Hg1 S1 Te1 Zn1 (Pmm2, #25) | HSE06 hybrid DFT | computed direct band gap 0.615 eV
zinc-blende gallium(III) nitride, under biaxial strain of +1.5% in the (001) plane | r²SCAN+D4 | low-frequency dielectric constant 10.0 [experiment: unstrained GaN (zincblende, F-43m): static permittivity = 9.4 (300 K)]
Co1 Si2 Ta1 Zr1 (I4̄m2, #119), under biaxial strain of -2% in the (001) plane | DFT (PBE) | density of states within about 0.2 eV of the Fermi energy 0.702 states/eV per atom | electron spin polarization in an energy window around E_F 4.64 % | largest single-site spin moment (m_max) 1.114 μ_B | strain energy 10.80 meV per atom | ⟨σ_∥⟩ (tension positive) -5.406 GPa
C2 Sb1 V1 (P6₃mc, #186) | PET-OMAD-S (machine-learned potential) (remark: doubtful: it includes the strain energy of another functional's geometry) | enthalpy of formation 0.79 eV per atom
GeO2 (Ima2) | MACE-MPA-0+D3(BJ) (machine-learned potential) | cell volume per atom 19.3 Å3/atom [experiment: GeO2 (P42/mnm): volume = 9.26 Å³/atom (diffraction)]
cubic potassium hexabromoplatinate (Fm3̄m, #225), sheared by +1.2% between the [110] and [001] axes | DFT (PBE) | computed direct band gap 1.170 eV
B2 Co1 Fe1 (Pmn2₁, #31), -1.5% (010) biaxial strain, out-of-plane dimension fixed | DFT (PBE) | average distance from each atom to its closest neighbor 1.941 Å | distance from iron to the closest atom in its first coordination shell 2.106 Å | distance from Fe to its farthest first-shell neighbor 2.136 Å
scandium tantalate (P4̄m2, #115), under 10 GPa pressure | DFT (PBE) | m_e* 0.66 m₀
c-boron nitride, under biaxial strain of -2% in the (001) plane | GW (G0W0 from LDA) | computed direct band gap 10.98 eV [experiment: BN (hexagonal (h-BN), P63/mmc): smallest direct gap = 6.45 eV (film, doped, 300 K, photocurrent excitation spectroscopy)]
rhombohedral BaTiO3 (R3m) | DFT (PBE) | E − E(P4mm) -2.54 meV per atom
K2NiF4-type Sr₂MnO₄ | r2SCAN meta-GGA (remark: not the ground state) | magnetization M 0.43 μB per atom
ordered Sn₁.₅Ge₁.₅N₄ (C2, #5), +1% [100] uniaxial strain, lateral dimensions fixed | RPBE | computed band gap 0.60 eV
RbClF2 (R-3m) | DFT (PBEsol) | enthalpy of formation -1.73 eV per atom
LuYSc2O6 (P4/mmm), on the lattice of LaYSc2O6 | DFT (PBE) | computed band gap 2.42 eV
Nb1 S4 W1, two-dimensional crystal, both in-plane lattice constants changed by +3% | DFT (PBE) | work function 5.99 eV
B2 Ge1 O6 Pb1 (R3̄, #148) | MACE-MPA-0 (machine-learned potential) (remark: without LO-TO splitting) | highest optical phonon frequency at Γ 1163 cm^-1
Co1 Mn1 Ni3 Pd3 (P4̄m2, #115), under biaxial strain of -1.5% in the (100) plane | DFT (PBEsol) | computed band gap 0.00 eV
Ge1 Ni1 Pt1 Si1 (Pm, #6), under biaxial strain of +3% in the (100) plane | DFT (PBEsol) | distance from Ge to its farthest first-shell neighbor 2.927 Å | lattice strain Δd/d_0 of the (100) planes -2.671 %
Bi1 Sb1 Sn1 Te4 (R3m, #160) | rVV10 (remark: without LO-TO splitting) | highest optical phonon frequency at Γ 148 cm^-1
Nb1 O6 Pb2 Sc1 (Amm2, #38) | DFT (PBE) | a-axis lattice constant 8.107 Å | lattice parameter b 5.888 Å | length of lattice vector c 6.024 Å | theoretical density 7.487 g/cc | average distance from each atom to its closest neighbor 2.042 Å
FeCo2Pt (Cm) | SevenNet-l3i5 (machine-learned potential) | lowest ω_opt(Γ) (< 0 if imaginary) 38.60 cm^-1
ordered AlSe₀.₅S₀.₅ (P6̄m2, #187) | GW (G0W0 from PBE) | computed band gap 2.21 eV
Al2 Bi1 O6 Sc1 (I4̄2m, #121) | DFT-LDA | theoretical density 6.866 g/cc | average distance from each atom to its closest neighbor 1.950 Å | a-axis lattice constant 5.141 Å | length of lattice vector c 7.391 Å | avg. NN distance at the Bi site (8 neighbors) 2.489 Å
YCl3, sheet, -0.75% biaxial strain in its plane | DFT (PBE) | ionization potential 8.37 eV
Hf3 N8 Si3 (C2, #5), under 10 GPa pressure | DFT (PBEsol) | cell volume per atom 10.9 Å3/atom
Ga1 Sb1 Se2 Te1, two-dimensional crystal | r2SCAN meta-GGA (remark: doubtful) | electron affinity 5.23 eV
ordered Hg₀.₂Zn₀.₈Te (I4̄, #82) | PET-OMat-S (machine-learned potential) | elastic constant C44 26.80 GPa | ν_H 0.296 | v_L (polycrystal) 3.352 km s⁻¹ | S-wave velocity of the polycrystalline material 1.804 km s⁻¹ | Debye characteristic temperature from elastic data 191.2 K
Ru3Rh (Pmm2) | PET-OMat-S (machine-learned potential) | cell volume per atom 13.8 Å3/atom
ScBN2 (P4/mmm) | DFT (PBE) | lowest ω_opt(Γ) (< 0 if imaginary) -738.6 cm^-1
silicon (Ia3̄, #206) | DFT (PBE) | a-axis lattice constant 6.662 Å | theoretical density 2.523 g/cc | average distance from each atom to its closest neighbor 2.335 Å | distance from silicon to the closest atom in its first coordination shell 2.335 Å | distance from Si to its farthest first-shell neighbor 2.398 Å [experiment: a = 6.636 Å (bc8), density = 2.559 g/cm³ (Si-III (gamma), cubic, metastable, after pressure release)]
O10 Pd1 Pt1 S4 (P1̄, #2) | rVV10 | cell volume per atom 14.7 Å3/atom
Hf1 O3 Zn1 (R3c, #161) | SevenNet-0 (machine-learned potential) | Hill shear modulus 71.75 GPa | Young's modulus E in the Hill approximation 190.2 GPa | elastic constant C11 297.5 GPa | elastic constant C12 150.5 GPa | elastic constant C13 126.5 GPa | elastic constant C33 247.8 GPa